Experiment gives Mo2C (Pbcn) an electron–phonon coupling constant of 0.51 (polycrystal, by McMillan's formula, inverted McMillan formula). We ran r2SCAN meta-GGA on dimolybdenum carbide in Pnnm and found that its λep is 0.731 and its electron mean free path at 300 K is 3.727 nm.

We ran BEEF-vdW on Mg4ZnS2Te3 in Imm2 and found that its electron band mass is 0.20 m0.

When Ti2NbPd in Fm-3m is calculated with DFT (PBEsol), the atomic volume is 15.6 A^3/atom.

We ran rVV10 on SnAs2Se4 in R-3m and found that its E_form is -0.19 eV/atom.